DFT (r2SCAN) predicts that Mo2RhCo [Pmmm] (+2.4% uniaxial strain along [001]) has a volume per atom of 14 A^3/atom.
r2SCAN-L gives Mo2B3 [Imm2] a volume per atom of 10 A^3/atom.
DFT (LDA) gives TaP [I4_1md, no. 109] (+1.6% (001) biaxial strain) a volume per atom of 16 A^3/atom.
PET-OMAD-S (machine-learned potential) predicts that CSi3 [Pmmn, no. 59] has a volume per atom of 15 A^3/atom.
DFT-PBEsol gives pyrochlore Lu2Ti2O7 a volume per atom of 11 A^3/atom.
DFT (r2SCAN) predicts that HfPdCoSi2 [I-4m2] has a volume per atom of 14 A^3/atom.
r2SCAN+D3(BJ) predicts that AtI3 [Cmc2_1, no. 36] has a volume per atom of 45 A^3/atom.
hybrid DFT (HSE06) gives Ba4GeP [P4/mmm, no. 123] a volume per atom of 40 A^3/atom.
Measurements on PtSe2 (P-3m1) at ambient pressure find a volume of 20.18 Å³/atom (diffraction). optB88-vdW gives PtSe2 [R-3m, no. 166] (at 1 GPa) a volume per atom of 23 A^3/atom.
hybrid DFT (HSE06) gives PbGe [Imm2] a volume per atom of 32 A^3/atom.
DFT (r2SCAN) gives PbZnSSe [P6_3mc, no. 186] a volume per atom of 28 A^3/atom.
BEEF-vdW gives Sc2InGaN4 [P4mm] a volume per atom of 12 A^3/atom.
Measurements on YbMg2Sb2 (P-3m1) find a volume of 28.24 Å³/atom (diffraction). hybrid DFT (HSE06) predicts that YbMg2Sb2 [P-3m1, no. 164] has a volume per atom of 29 A^3/atom.
DFT (r2SCAN) predicts that La2Fe2Al2C [C2/m, no. 12] (+0.8% (001) biaxial strain) has a volume per atom of 19 A^3/atom.
PET-MAD-S 1.6 (machine-learned potential) predicts that SrCa3Pt6Zn2 [R3m] has a volume per atom of 19 A^3/atom.
PET-OMat-S (machine-learned potential) predicts that Rb2PtSe2 [Immm, no. 71] (+2.4% (100) biaxial strain) has a volume per atom of 32 A^3/atom.